Compound	Symmetry	Case	lab value	Theory	Remark	Result
Zr3GeO8	Pmmm	+3% uniaxial strain along [010], other dimensions held	-	HSE06@PBE	-	calculated minimum vertical band gap 2.857 eV
CuSn	P4/mmm	-	-	PBEsol	doubtful	mean carrier speed at the Fermi energy 11.63 10⁵ m/s
CoSi (cobalt monosilicide)	F-43m	-	-	RPBE	-	density of states N(E) averaged over approximately E_F ± 0.2 eV 0.515 states/eV per atom; mean carrier speed at the Fermi energy 5.616 10⁵ m/s
CoNiSi2	Pmn21	-	-	PBEsol	-	density of states N(E) averaged over approximately E_F ± 0.2 eV 0.356 states/eV per atom
Sb4SeTe5	Cm	at a pressure of 1 GPa	-	r²SCAN+D3(BJ)	-	largest Sb–ligand distance in the first coordination shell 3.293 Å; volumetric change -4.459 %
Fe2RhCo	P4/mmm	+2.25% shear strain between [100] and [001]	-	vdW-DF-C09	-	density of states N(E) averaged over approximately E_F ± 0.2 eV 0.823 states/eV per atom; mean carrier speed at the Fermi energy 2.841 10⁵ m/s; spin polarization near E_F -65.98 %; maximum site-projected spin moment 2.895 μ_B; total energy per atom referenced to zero strain 2.772 meV per atom; shear stress component 2.783 GPa
ZrN (zirconium nitride)	P63/mmc	under biaxial strain of +2.25% in the (10-10) plane	-	r2SCAN	-	lowest optical-branch frequency at the BZ center (negative for an imaginary mode) 155.8 cm⁻¹
NaYF4	R-3m	at 2.5 GPa	-	PBE	-	volume per atom 14 Å^3/atom
Hf2ZrSi3N8	P1	+2% biaxial strain in the (010) plane	-	MACE-MPA-0+D3(BJ) (machine-learned potential)	-	volume per atom 12 Å^3/atom
Si3C2Ge	Imm2	-	-	vdW-DF-C09	-	calculated energy band gap 0.0 eV
ZrPtS4	P2/m	[001] axis strained by +3%, remaining dimensions unchanged	-	GW (G0W0 from PBE)	-	calculated energy band gap 1.3 eV
ZrS (zirconium monosulfide)	P63/mmc	constrained to the TiS lattice	-	PBEsol	-	density of states N(E) averaged over approximately E_F ± 0.2 eV 0.394 states/eV per atom; mean carrier speed at the Fermi energy 4.587 10⁵ m/s
CoAg	Pm-3m	-	-	LDA	-	density of states at the Fermi energy 1.079 states/eV per atom; mean carrier speed at the Fermi energy 3.196 10⁵ m/s; spin polarization near E_F -74.22 %; maximum site-projected spin moment 1.779 μ_B
NbW2ReS8	Pmm2	uniaxially strained by +0.8% along [001]	-	rev-vdW-DF2	-	length of lattice vector a 3.175 Å; b 12.37 Å; unit cell dimension c 5.556 Å; theoretical density 6.874 g/cm3; average nearest-neighbor distance 2.415 Å; shortest Re–neighbor distance in the first coordination shell 2.404 Å
AuCuSn2	Pmma	-	-	LAK	-	calculated energy band gap 0.0 eV
thortveitite-type yttrium disilicate	-	[010] axis strained by +1.5%, remaining dimensions unchanged	-	PBE	-	total energy per atom referenced to zero strain 1.820 meV per atom; uniaxial tensile stress (negative in compression) 2.888 GPa
SnGe2Si2	R3m	-	-	PET-OMat-S (machine-learned potential)	without LO-TO splitting	highest phonon wavenumber at q = 0 (without LO–TO splitting) 373 cm⁻¹
hcp iridium	-	under biaxial strain of +1% in the (0001) plane	-	GFN1-xTB (tight binding)	-	lowest optical-branch frequency at the BZ center (negative for an imaginary mode) 66.02 cm⁻¹
TaCoMo	P3m1	-	-	MACE-MPA-0 (machine-learned potential)	-	volume per atom 15 Å^3/atom
Mo4InSe8	F-43m	-1.5% uniaxial strain along [110]	-	PBEsol	doubtful: the cells may differ in a second way, such as a distortion that only some of them made, so their differences needn't come from the stated change	⟨ε_⊥⟩ 0.647 %
Cd4S3Se	Amm2	uniaxially strained by +1.5% along [010]	-	HSE06	-	calculated minimum vertical band gap 1.772 eV
InAlO3	R32	under biaxial strain of -1.5% in the (11-20) plane	-	PBE	doubtful	hole effective mass (harmonic mean over directions) 1.299 mₑ
WMo3Te8	Pmm2	-	-	HSE06@PBE	-	calculated energy band gap 1.2 eV
SrRuO3 (SRO)	Imma	-	SrRuO3 (perovskite, Pnma): ordered moment = 1.4 μB (for Ru, neutron diffraction)	vdW-DF-cx	-	density of states N(E) averaged over approximately E_F ± 0.2 eV 0.503 states/eV per atom; spin polarization near E_F -29.48 %; maximum site-projected spin moment 1.230 μ_B
CdO (cadmium oxide)	Fm-3m	-	formation enthalpy = -61 kcal/mol (NaCl structure)	SevenNet-0 (machine-learned potential)	doubtful: it includes the strain energy of another functional's geometry	E_f -1.0 eV atom⁻¹
Cu2FeGeS4	I-42m	uniaxially strained by +0.8% along [001]	-	PBE	not the ground state	net spin moment 0.5 Bohr magnetons per atom
α-germanium selenide	-	-	volume = 22.57 Å³/atom (diffraction)	LDA	-	volume per atom 21 Å^3/atom
Zn4S2SeTe	P3m1	-	-	r2SCAN	doubtful: it includes the strain energy of another functional's geometry	E_f -0.8 eV atom⁻¹
Zn2HfSnO6	R3	+0.8% biaxial strain in the (11-20) plane	-	PBEsol	-	calculated energy band gap 2.6 eV
Bi4S3Se3	-	two-dimensional structure	-	PBE	-	calculated minimum vertical band gap 1.256 eV
VSi	Cmmm	-	-	LDA	-	volume per atom 12 Å^3/atom
Sc4InAlN6	C2/m	uniaxially strained by -1% along [001]	-	r2SCAN	without LO-TO splitting	highest phonon wavenumber at q = 0 (without LO–TO splitting) 703 cm⁻¹